DFT results

* CuS$_2$O$_7$ [P$\bar{1}$], at 3 GPa: GAM maximum atom-resolved spin moment 0.633 Bohr magnetons
* Ru$_7$Si$_2$O$_{12}$ [C2/c], on the lattice of Fe7Si2O12: HISS maximum atom-resolved spin moment 1.871 Bohr magnetons
* MnZn$_3$Te$_4$ [R3m], spins up-up-down: TPSSh maximum atom-resolved spin moment 4.324 Bohr magnetons
* CuMnO$_2$ [P$\bar{1}$], +0.5% uniaxial strain along [100]: GGA-PBEsol maximum atom-resolved spin moment 3.478 Bohr magnetons, strain energy 0.126 meV/atom, applied uniaxial stress (σ > 0 for tension) 0.914 GPa; vs measured: unstrained CuMnO2 (triclinic low-temperature crednerite (C-1 setting), P-1): ordered moment 3.03 μB (for Mn, 4 K, neutron powder diffraction)
* MnIr$_3$Al$_2$ [P$\bar{3}$m1], spins up-up-down-down: DFT-LDA maximum atom-resolved spin moment 3.359 Bohr magnetons
* ferrous chloride [P2$_1$]: rVV10 (remark: not the ground state) maximum atom-resolved spin moment 3.485 Bohr magnetons; vs measured: FeCl2 (hexagonal, R-3m): ordered moment 4.4 μB (for Fe, neutron diffraction)
* PbNi$_2$F$_6$ [P$\bar{3}$1m]: AM05 maximum atom-resolved spin moment 1.633 Bohr magnetons
* MnZnF$_4$ [P$\bar{1}$]: r2SCANh (remark: not the ground state) maximum atom-resolved spin moment 4.450 Bohr magnetons
* V$_2$Sn$_3$S$_6$Se$_4$ [P3m1]: HSE06+D3(BJ) maximum atom-resolved spin moment 1.630 Bohr magnetons
* Gd$_2$Mo$_2$O$_7$ [C2/m]: HSE06 hybrid DFT maximum atom-resolved spin moment 6.837 Bohr magnetons; vs measured: Gd2Mo2O7 (pyrochlore, Fd-3m): ordered moment 5.7 μB (for Gd, saturation value, neutron diffraction)
* Ca$_2$V$_3$O$_8$ [C2/m], +0.75% biaxial strain in the (001) plane: HISS maximum atom-resolved spin moment 0.852 Bohr magnetons
* Ca$_2$CuAgMnO$_2$S$_2$ [I$\bar{4}$m2]: HSE06 hybrid DFT maximum atom-resolved spin moment 4.288 Bohr magnetons